First-principles data

ScAl2B6 (P6/mmm) was studied in r2SCAN meta-GGA, where its lattice constant a equals 5.265 Å and its lattice constant c equals 3.352 Å.

Pb substituting for In in InO (I4/mmm) (10% Pb) was studied in r2SCAN meta-GGA, where its lattice constant a equals 3.939 Å, its lattice constant c equals 9.736 Å, its mean distance from the doped site to its 4 nearest neighbours equals 2.308 Å and its change in volume per atom equals 3.681 %.

CoNi3Cu4 (P-4m2) was studied in r2SCAN meta-GGA, where its lattice constant a equals 3.557 Å and its lattice constant c equals 6.984 Å.

MoRh2 (P21/m) was studied in r2SCAN meta-GGA, where its lattice constant a equals 2.744 Å, its lattice constant b equals 4.363 Å, its lattice constant c equals 7.236 Å, its density equals 11.79 g/cm³, its mean distance to the nearest neighbour equals 2.690 Å and its mean distance from Mo to its 12 nearest neighbours equals 2.716 Å.

Within r2SCAN meta-GGA, MoTi (Pmmn) is found to have a lattice constant a of 3.161 Å, a lattice constant b of 4.469 Å and a lattice constant c of 9.111 Å.

Carbon-site phosphorus (site 2 of 2) in AgC2O2 (P21/c) (dopant: P, 12.5%) was studied in DFT (PBEsol), where its lattice constant a equals 3.340 Å, its lattice constant b equals 8.201 Å, its lattice constant c equals 9.975 Å, its mean distance from the doped site to its nearest neighbour equals 1.618 Å and its change in volume per atom equals 3.283 %.

Zr substituting for Ti (4-fold site) in Ti8C5 (R-3m) (3.12% Zr) was studied in r2SCAN meta-GGA, where its lattice constant a equals 6.146 Å, its lattice constant c equals 14.92 Å, its mean distance from the doped site to its 4 nearest neighbours equals 2.247 Å and its change in volume per atom equals 1.062 %.

Au3GaMg4 (P4/mmm) was studied in r2SCAN meta-GGA, where its lattice constant a equals 3.258 Å and its lattice constant c equals 13.43 Å.

I2SSb2Se (Pm) was studied in rVV10, where its lattice constant a equals 6.470 Å, its lattice constant b equals 4.177 Å and its lattice constant c equals 7.591 Å.

Within r2SCAN meta-GGA, ruthenium-site gold (site 4 of 4) in Ba2O18Ru7 (P-1) (site fraction 1/7) (remark: doubtful) is found to have a lattice constant a of 6.873 Å, a lattice constant b of 7.171 Å, a lattice constant c of 7.451 Å, a mean distance from the doped site to its 6 nearest neighbours of 2.137 Å and a change in volume per atom of 2.204 %.

Within r2SCAN meta-GGA, Y5Ge6 (Cmmm) is found to have a lattice constant a of 3.972 Å, a lattice constant b of 29.02 Å and a lattice constant c of 4.263 Å.

Within r2SCAN meta-GGA, AgBiYb (P63mc) (remark: doubtful) is found to have a lattice constant a of 4.839 Å. Experiment gives it a = 4.806, c = 7.776 Å (powder XRD).